Task: estimate the DFT (PBEsol) result for LiInTe2 [P3m1] (+0.75% biaxial strain in the (0001) plane).
Answer: volume 32.3 Å³ per atom

As measured, unstrained PbV2O6 (Pnma) has a band gap of 2.6 eV.
Task: estimate the rev-vdW-DF2 result for PbV2O6 [C2/m] (+1.5% biaxial strain in the (001) plane).
Answer: calculated smallest direct gap 2.081 eV

Task: estimate the r2SCAN meta-GGA result for HfZr3Se8 [P-4m2] (remark: doubtful).
Answer: hole mass (harmonic mean over directions) 0.525 m_e

In the lab, SiC (R3m) shows a = 3.073, c = 67.86 Å (27R) and a density of 3.21 g/cm³ (27R).
Q: What does DFT (PBE) give for 27R-SiC [R3m]?
A: The lattice constant a is 3.094 Å, the lattice constant c is 68.36 Å, the density is 3.172 g/cm³, the mean distance to the nearest neighbour is 1.895 Å, the shortest distance from C to its first shell of neighbours is 1.893 Å and the longest distance from C to its first shell of neighbours is 1.904 Å.

Task: estimate the r2SCAN meta-GGA result for a free-standing 2D crystal of WTe2 (remark: without LO-TO splitting).
Answer: highest zone-center phonon 246 cm⁻¹

Task: estimate the rev-vdW-DF2 result for Pd2TeSe3 [Pc] (-4.5% biaxial strain in the (001) plane) (remark: doubtful).
Answer: lattice constant c 7.113 Å and longest distance from Te to its first shell of neighbours 2.878 Å

Q: What does PBE+U give for Ca4MoCr3O12 [P1]?
A: The largest spin moment on one atom is 2.840 μB.

Q: What does DFT-LDA give for MnVC2 [P-6m2] (-2% uniaxial strain along [0001])?
A: The density of states within about 0.2 eV of the Fermi level is 0.406 states/eV per atom, the mean Fermi velocity is 2.395 10⁵ m/s, the energy relative to the unstrained cell is 7.934 meV/atom and the uniaxial stress, positive in tension is -14.73 GPa.